DFT results

ordered Mg₀.₄Zn₀.₆Se [#44]
functional: DFT (PBEsol)
volume: 24 Å³ per atom

antiperovskite Ca₃SnO [#221], under biaxial strain of +1.5% in the (110) plane
functional: WC
volume: 22 Å³ per atom
observed: unstrained Ca3SnO (Pm-3m): volume 22.59 Å³/atom (diffraction)

TaRu [P4/mmm], +0.5% biaxial strain in the (100) plane
functional: TM
volume: 16 Å³ per atom
observed: unstrained TaRu (P4/mmm): volume 15.37 Å³/atom (diffraction)

PuNi₂Si₂ [#139]
functional: r2SCAN meta-GGA
volume: 15 Å³ per atom

Hf₂O [#164]
functional: DFT (PBEsol)
remark: doubtful: two programs disagree under PBEsol
volume: 15 Å³ per atom

In₃Ga₄SbAs₆ [#8], under biaxial strain of -1% in the (001) plane
functional: r2SCAN meta-GGA
volume: 26 Å³ per atom

calcium nickel nitride [#131]
functional: PET-OMat-S (machine-learned potential)
volume: 15 Å³ per atom
observed: volume 14.98 Å³/atom (diffraction)

Zr₄AuHgC₂ [#187]
functional: DFT (PBEsol)
volume: 17 Å³ per atom

TaNb3B4 [Pm-3m]
functional: HSE06 hybrid DFT
volume: 12 Å³ per atom

NbVN₂ [#44]
functional: PET-OMat-S (machine-learned potential)
volume: 10 Å³ per atom

Pb3CdTe4 [R-3m], +1.2% biaxial strain in the (0001) plane
functional: GFN1-xTB (tight binding)
volume: 30 Å³ per atom

Ba2FeCu3Ga10 [Cm], at 7.5 GPa
functional: DFT (PBEsol)
volume: 17 Å³ per atom